When TiBiS2 (P-6m2) is calculated with DFT-r2SCAN, the density of states within about 0.2 eV of the Fermi level is 0.289 states/eV per atom, the mean Fermi velocity is 7.213 10⁵ m/s, the spin polarisation near the Fermi level is 4.07 % and the largest spin moment on one atom is 0.681 μB.
When P1 Rh1 Sr1 (P6̄m2) is calculated with DFT-HSE06, the elastic constant C33 is 112.9 GPa, the elastic constant C44 is 32.09 GPa, the Poisson's ratio (Hill average) is 0.312, the longitudinal speed of sound in a polycrystal is 5.021 km/s, the transverse speed of sound in a polycrystal is 2.625 km/s and the elastic Debye temperature is 314.9 K.
As measured, unstrained Zr2Si (tetragonal, I4/mcm) has a band gap of 0 eV (metallic, no gap). When Zr₂Si (dizirconium silicide) (I4/mcm) (biaxially strained by +1.6% in the (001) plane) is calculated with DFT-HSE06, the theoretical band gap is 0.0 eV.
When TiNbV4 (F-43m) is calculated with SevenNet-0 (machine-learned potential), the formation energy is 0.0 eV/atom.
When Be2 Cd2 Hg1 Te5 (R3m) is calculated with DFT-r2SCAN, the theoretical smallest direct gap is 0.878 eV.
We ran DFT-PBEsol on Al1 Fe2 Si1 (P4/mmm) and found that its elastic constant C13 is 151.5 GPa, its elastic constant C33 is 365.7 GPa, its elastic constant C44 is 158.6 GPa, its Poisson's ratio (Hill average) is 0.250, its longitudinal speed of sound in a polycrystal is 7.984 km/s and its transverse speed of sound in a polycrystal is 4.610 km/s.
When Cs2 Hf2 Hg3 S8 (P1̄) is calculated with r2SCAN+rVV10 (remark: doubtful), the hole mass (harmonic mean over directions) is 4.464 m_e.
When In2AlPSb2 (Cm) is calculated with DFT-HSE06 (remark: without LO-TO splitting), the highest zone-center phonon is 410 cm-1.
When zinc aluminate spinel (Fd3̄m) (under biaxial strain of -1.5% in the (001) plane, other dimensions fixed) is calculated with DFT-PBEsol, the energy relative to the unstrained cell is 6.628 meV/atom and the mean in-plane stress, positive in tension is -7.217 GPa.
When Be1 Hg2 Te5 Zn2 (R3m) is calculated with r2SCAN+D3(BJ)-ATM, the electron effective mass is 0.07 m_e.
When Cu4 Pt1 Sr1 (P6̄m2) is calculated with SCAN, the density of states within about 0.2 eV of the Fermi level is 0.265 states/eV per atom.
We ran WC on TaNbNi2 (P4/mmm) and found that its density of states within about 0.2 eV of the Fermi level is 0.969 states/eV per atom and its mean Fermi velocity is 3.913 10⁵ m/s.
When ordered Sn₀.₂₅Ge₀.₇₅ (R3m) (biaxially strained by +1.5% in the (0001) plane) is calculated with vdW-DF2, the density of states within about 0.2 eV of the Fermi level is 0.164 states/eV per atom, the mean Fermi velocity is 5.534 10⁵ m/s, the energy relative to the unstrained cell is 3.224 meV/atom and the mean in-plane stress, positive in tension is 1.213 GPa.
In the lab, Li2SrGeS4 (I-42m) shows a volume of 20.73 Å³/atom (293 K, diffraction). When Li2SrGeS4 (I-42m) is calculated with DFT-PBEsol, the volume is 20 Å³/atom.
When Rb2CrH5 (P4/mmm) is calculated with DFT-HSE06 (remark: not the ground state), the volume is 18 Å³/atom.
We ran DFT-HSE06 on SrMgPt2Si2 (P-3m1) and found that its theoretical band gap is 0.0 eV.
When Ba1 Li1 Na1 O4 Sn1 (I4̄) is calculated with DFT-r2SCAN, the formation energy is -2.2 eV/atom.
When Al4 Cu2 Rh1 (I4/mmm) is calculated with DFT (LDA), the volume is 14 Å³/atom.
Experiment gives In2Te5 (C2/c) a volume of 35.19 Å³/atom (diffraction). When In₂Te₅ (diindium pentatelluride) (C2/m) is calculated with r2SCAN+D3(BJ), the volume is 35 Å³/atom.
When Al1 N2 Ti4 Zn1 (P6̄m2) is calculated with HSEsol, the density of states within about 0.2 eV of the Fermi level is 0.280 states/eV per atom.
We ran DFT-PBEsol on Co2 Cu1 Nb3 (P3̄m1) (-1% axial strain in the [112̄0] direction) and found that its lowest optical phonon at the zone centre (negative if imaginary) is 111.7 cm⁻¹.
We ran TM on MgPb2SnTe2S2 (P2/m) and found that its volume is 27 Å³/atom.
When Sn5Si3 (P-43m) is calculated with DFT-PBEsol, the shear modulus (Hill average) is 31.79 GPa, the Young's modulus (Hill average) is 79.91 GPa, the elastic constant C11 is 85.74 GPa, the elastic constant C12 is 39.31 GPa, the elastic constant C44 is 39.23 GPa and the Poisson's ratio (Hill average) is 0.257.
When Hf4S7Te (Pm) is calculated with DFT (LDA) (remark: doubtful: it includes the strain energy of another functional's geometry), the formation energy is -1.6 eV/atom.
We ran DFT-HSE06 on Ba1 Ga2 In1 Zn1 (F222) and found that its density of states within about 0.4 eV of the Fermi level is 0.267 states/eV per atom and its highest zone-centre vibration of the computed cell is 202.8 cm⁻¹.
Measurements on V2AlC (MAX phase, P63/mmc) find a bulk modulus of 201 GPa. We ran PET-OMAD-S (machine-learned potential) on V₂AlC (vanadium aluminum carbide) (R3̄m) and found that its bulk modulus is 162 GPa.
When Ag1 Gd1 O1 (P4/nmm) is calculated with SOGGA, the density of states within about 0.2 eV of the Fermi level is 0.140 states/eV per atom, the spin polarisation near the Fermi level is -16.40 % and the largest spin moment on one atom is 6.768 μB.
In experiments on unstrained WS2 (P63/mmc), the highest zone-centre phonon is 438.3 cm⁻¹ (powder, 300 K, infrared reflectance). When 2H-tungsten disulfide (P6₃/mmc) (+2.25% axial strain in the [112̄0] direction) is calculated with r2SCAN+D3(BJ) (remark: without LO-TO splitting), the highest zone-center phonon is 439 cm-1.
We ran PBEsol+SOC on Mo3 Ni1 Se8 (R3̄) (remark: doubtful) and found that its density of states within about 0.4 eV of the Fermi level is 0.578 states/eV per atom, its largest spin moment on one atom is 1.392 μB and its largest orbital moment on one atom, in size is 0.062 μB.
When La3 Tl1 Zn2 (P3̄m1) is calculated with PET-OMat-S (machine-learned potential), the shear modulus (Hill average) is 17.05 GPa, the Young's modulus (Hill average) is 44.91 GPa, the highest zone-centre vibration of the computed cell is 110.6 cm⁻¹, the Poisson's ratio (Hill average) is 0.317, the longitudinal speed of sound in a polycrystal is 2.951 km/s and the transverse speed of sound in a polycrystal is 1.528 km/s.
When InBi2AsTa4O16 (P1) is calculated with MACE-MPA-0 (machine-learned potential), the elastic Debye temperature is 357.6 K.
We ran DFT-PBEsol on Br2 Fr1 Na2 O1 Rb1 (I4mm) and found that its mean electronic relative permittivity is 3.227 and its long-wavelength refractive index (mean over directions) is 1.796.